Computed values

According to DFT (PBEsol), IrAl2 (P4/mmm) (+1.5% uniaxial strain along [110]) has a theoretical energy gap of 0.00 eV.

At the r²SCAN0 level, orthorhombic Cs2Tl2Br3Cl3 (Fmm2) shows a theoretical energy gap of 2.12 eV.

According to r2SCAN meta-GGA, ScYGa2O6 (R32) (at 4.5 GPa) has a theoretical energy gap of 4.51 eV.

According to HSE06@PBE, Al5C3N (P63mc) has a theoretical energy gap of 1.77 eV. When Al5C3N (alloy, P63/mmc) is measured, the band gap is 2.2 eV.

At the DFT (PBEsol) level, tetragonal Sn3CGe2 (I-4m2) (+1.5% uniaxial strain along [110]) shows a theoretical energy gap of 0.00 eV.

At the DFT (PBE) level, tetragonal Ni-In compound Ni2In5 (I4/mmm) (at 8 GPa) shows a theoretical energy gap of 0.00 eV.

According to HSEsol, Cd5S3Se2 (R3m) (+2% biaxial strain in the (0001) plane) has a theoretical energy gap of 1.59 eV.

According to DFT-LDA, orthorhombic BrF3 (Cmc21) has a theoretical energy gap of 2.04 eV.

At the GW (G0W0@PBEsol) level, orthorhombic GeSi3O8 (Immm) (+0.75% biaxial strain in the (001) plane) shows a theoretical energy gap of 6.38 eV.

According to HSE06@PBE, orthorhombic GeO2 (Pna21) has a theoretical energy gap of 5.30 eV. Measurements on GeO2 (rutile, P42/mnm) find a band gap of 4.68 eV (10 K, optical absorption).

At the DFT (PBE) level, rhombohedral Sc6InN7 (scandium indium nitride) (R-3m) (+2% biaxial strain in the (0001) plane) shows a theoretical energy gap of 0.26 eV.

According to r2SCAN meta-GGA, WMoN2 (P3m1) (+2% biaxial strain in the (0001) plane, other dimensions held) has a theoretical energy gap of 0.00 eV.

According to PBE+D3(BJ), Bi4P2Te5Se (P3m1) (+1% biaxial strain in the (10-10) plane) has a theoretical energy gap of 0.00 eV.

At the DFT (PBE) level, orthorhombic Cr2NF2Cl (Pmmm) shows a theoretical energy gap of 0.00 eV.

At the RPBE level, monoclinic InGaN2 (indium gallium nitride) (Cm) (-1.5% uniaxial strain along [100]) shows a theoretical energy gap of 0.41 eV. Experimentally, In0.5Ga0.5N (alloy, wurtzite, P63mc) has a band gap of 1.75 eV (film, 295 K, optical absorption).

At the HSE06 hybrid DFT level, hexagonal Ge2SiC (P-6m2) (at 2 GPa) shows a theoretical energy gap of 0.00 eV.

At the GW (G0W0@PBE) level, CdI2-type MgI2 (P-3m1) shows a theoretical energy gap of 5.16 eV.

At the HSE06 hybrid DFT level, Rb3Na2Br5 (I4/mmm) (+1.5% biaxial strain in the (001) plane) shows a theoretical energy gap of 4.92 eV.

According to DFT (PBEsol), zinc blende CdS (+0.75% biaxial strain in the (111) plane) has a theoretical energy gap of 0.95 eV. As measured, unstrained CdS (sphalerite, F-43m) has a band gap of 2.4 eV.

According to DFT (PBE), a two-dimensional crystal of ZrSe2 (zirconium selenide) has a theoretical energy gap of 0.79 eV.

According to r2SCAN meta-GGA, hexagonal Ru6PbGe (ruthenium lead germanide) (P-6m2) has a theoretical energy gap of 0.00 eV.

According to DFT (PBE), monoclinic GeSiN2O (Cm) (-1% biaxial strain in the (001) plane) has a theoretical energy gap of 3.68 eV.

At the DFT (PBE) level, rock salt BiSe shows a theoretical energy gap of 0.00 eV.

At the DFT (PBE) level, orthorhombic CuHg3S4 (copper mercury sulfide) (Pmm2) (+1% biaxial strain in the (010) plane) shows a theoretical energy gap of 0.00 eV.